DFT results

r2SCAN meta-GGA gives Pt at the Mn position ($\mathrm{Pt_{Mn}}$) in CuMn$_{2}$Se$_{4}$ in I4$_{1}$/amd (substituted fraction x = 1/8) a lattice parameter along the a axis of 7.395 angstrom, a cell length c of 10.47 angstrom, an average distance from the dopant site to its 6 nearest neighbors of 2.529 angstrom and a relative change in mean atomic volume of 0.166 %.
HSE06 hybrid DFT gives Ga at the Zn position ($\mathrm{Ga_{Zn}}$) (12-fold site) in Sc$_{2}$Cu$_{2}$Zn$_{3}$ in C2/m (substituted fraction x = 1/12) a substitutional energy of -0.37 eV.
WC predicts that a neutral native Sn interstitial ($\mathrm{Sn_{i}}$) in NiAu$_{4}$Cu$_{3}$Sn$_{4}$ in Pmmm (supercell size: 24 atoms) has a DOS within ~0.4 eV of E$_{F}$ of 0.373 states/eV per atom.
AM05 predicts that the (11-20) surface of TiNbC in R3m (4.6 Å film) (remark: doubtful: it includes the strain energy of another functional's geometry) has a specific surface energy of 3.27 J m-2.
HSE03 gives Ti$_{2}$Al$_{2}$Hf$_{2}$C$_{5}$ in R$\bar{3}$m a DOS within ~0.4 eV of E$_{F}$ of 0.215 states/eV per atom.
r2SCAN+rVV10 gives a two-dimensional crystal of tellurium(VI) oxide in C2/m (2L) an electron affinity of 6.34 eV.
SCAN+rVV10 gives a neutral Zn monovacancy ($\mathrm{V_{Zn}}$) in Ti$_{4}$ZnN$_{2}$ in Cmcm (supercell size: 42 atoms) a DOS within ~0.4 eV of E$_{F}$ of 0.459 states/eV per atom.
mBEEF gives La$_{4}$LuScO$_{9}$ in Cm a calculated widest gap in the density of states around E$_{F}$ of 4.292 eV and a calculated HOMO-LUMO energy gap ΔE$_{HL}$ of 4.292 eV.
Measurements on Rb2SnCl6 (Fm-3m) find a volume of 28.94 Å³/atom (diffraction). r2SCAN+D3(BJ)-ATM gives vacancy-ordered double perovskite rubidium hexachlorostannate(IV) a mean atomic volume of 28.4 Å³ per atom.
HISS predicts that the (100) surface plane of Pt$_{4}$Pd$_{4}$Bi in I4/mmm (slab thickness = 4.2 Å) has a calculated energy band gap of 0.00 eV.
DFT (PBEsol) gives Pd at the Rh position ($\mathrm{Pd_{Rh}}$) in full-Heusler LiRhGa$_{2}$ (substituted fraction x = 1/8) a substitutional energy of 0.04 eV.
WC predicts that ordered Li$_{2}$RhAl$_{0.75}$Ga$_{0.25}$ in P$\bar{4}$3m has a DOS within ~0.4 eV of E$_{F}$ of 0.306 states/eV per atom.